MACE-MPA-0 (machine-learned potential) predicts that Y3TaS7 (space group Cmcm) has a shear modulus (Hill average) of 26.58 GPa, a Young's modulus (Hill average) of 71.51 GPa, a Poisson's ratio (Hill average) of 0.345, a longitudinal speed of sound in a polycrystal of 5.059 km/s, a transverse speed of sound in a polycrystal of 2.459 km/s and an elastic Debye temperature of 288.9 K.
When unstrained CdCu2SiS4 (Pmn21) is measured, the band gap is 2.52 eV (powder, UV/Vis/NIR diffuse reflectance). M05-2X gives CdCu₂SiS₄ (space group Pmn2₁, orthorhombic) (+1.5% uniaxial strain along [010], other dimensions held) a calculated smallest direct gap of 5.011 eV.
GGA-PBEsol predicts that In3Al4P7 (space group R3m) has a volume of 22.5 Å³/atom.
HSE06 hybrid DFT gives Ni₃Ag₂CuO₆ (space group C2/m, monoclinic) a net magnetic moment of 0.25 μB/atom.
GGA-PBEsol gives Al₂Ga₃YN₆ (space group P4̄m2, tetragonal) (remark: doubtful) a hole mass (harmonic mean over directions) of 0.826 m_e.
GGA-PBEsol gives GaAl5P5As (space group Cm) (+2% biaxial strain in the (001) plane, other dimensions held) a static dielectric constant of 11.4.
r2SCAN meta-GGA predicts that IrLiSe₂ (space group R3̄m, rhombohedral) (remark: doubtful) has a static dielectric constant of 39.0.
GGA-PBEsol predicts that V5Ge (space group Cmmm) (at 10 GPa) has a volume of 12.5 Å³/atom.
EAM (force field) gives CuNiCo (space group Imm2, orthorhombic) a bulk modulus of 162 GPa.
GGA-PBEsol gives K₂TeI₄ (space group I4/mmm, tetragonal) a static dielectric constant of 8.7.
vdW-DF-C09 predicts that GaAl₅ (space group Cmmm, orthorhombic) (remark: doubtful: it includes the strain energy of another functional's geometry) has a formation energy of 0.01 eV/atom.
PET-OMAD-S (machine-learned potential) predicts that Cs2LiRhCl6 (space group P-3m1) has a formation energy of -1.54 eV/atom.
r2SCAN meta-GGA predicts that Ga₂SbTe₄ (space group I4/m, tetragonal) has a lowest optical phonon at the zone centre (negative if imaginary) of -98.46 cm⁻¹.
In experiments on ZnP2 (P43212), the volume is 19.82 Å³/atom (diffraction). r2SCAN meta-GGA predicts that α-ZnP2 (space group P43212) has a volume of 19.7 Å³/atom.
OFR2 gives In₂Ag₃Ge (space group P6/mmm, hexagonal) a density of states within about 0.2 eV of the Fermi level of 0.447 states/eV per atom.
HSE12s predicts that Ru₂TiY (space group P4/mmm, tetragonal) has a volume of 16.6 Å³/atom.